First-principles data

| Compound | Symmetry | observed | Functional | Mean atomic volume [Å³/atom] |
|---|---|---|---|---|
| HfTi₂S₆ | C2/m | - | r²SCAN+D4 | 20.6 |
| V2BeC2 | P-3m1 | - | r²SCAN | 8.9 |
| Pt₂Cd₂In | P4/mbm | - | r²SCAN | 19.2 |
| Mg₂Pt₂Sn | P3̄m1 | - | r²SCAN | 19.1 |
| Cs₆Tl₄Ca₅Br₂₀ | P1 | - | r²SCAN+rVV10 | 38.9 |
| Ti₂W₃Ni | P4/mmm | - | r²SCAN | 15.1 |
| LiCu₂Be₃ | P6/mmm | - | PBE | 11.0 |
| CuBe₂Al | Fm3̄m | - | r²SCAN | 10.6 |
| ordered Cs₀.₅Na₀.₅P | P2₁2₁2₁ | - | r²SCAN+rVV10 | 28.6 |
| KBeVO₄ | I4̄ | - | r²SCAN | 15.0 |
| Ca₂MoN₃ | P1̄ | - | r²SCAN+rVV10 | 14.9 |
| Cu₂CdSiTe₄ | Pmm2 | - | r²SCAN+rVV10 | 27.7 |
| sodium ferrite | Fd3̄m | NaFeO2 (Pna21): volume 13.60 Å³/atom (diffraction) | r²SCAN+U | 10.4 |
| antifluorite lithium telluride | Fm3̄m | volume 22.93 Å³/atom (diffraction) | HSE06 | 22.7 |
| CoRhAl2 | Fm-3m | - | PBEsol | 12.3 |
| Sr₂CuNTe | P4/mmm | - | r²SCAN+rVV10 | 22.6 |
| NbMoO₅(OH) | P1 | - | r²SCAN | 12.3 |
| SnOF₂ | Pnma | - | r²SCAN+rVV10 | 13.8 |
| Ru2TaGe | Fm-3m | - | PBEsol | 14.5 |
| Sc₂RuBe | P4/mmm | - | PBEsol | 15.9 |
| Li3MnOF3 | Pmmn | - | r²SCAN+U | 10.3 |
| B20 RhSi | P213 | RhSi (P21/c): volume 13.04 Å³/atom (diffraction) | PBEsol | 12.8 |
| BaBeB₂O₅ | C2 | - | r²SCAN+rVV10 | 11.6 |
| ScIr₂ | I4̄2d | ScIr2 (Fd-3m): volume 16.53 Å³/atom (diffraction) | r²SCAN | 16.6 |